With SevenNet-l3i5 (machine-learned potential), we obtain for tetragonal Ni2 Si2 Zr1 [I4/mmm] a mean atomic volume of 13.8 A^3/atom. In experiments on it, the volume is 13.61 Å³/atom (diffraction).
With DFT-LDA, we obtain for Nb3Ru6In2Ga [Immm] (remark: doubtful: it includes the strain energy of another functional's geometry) a ΔEf of -0.32 eV atom⁻¹.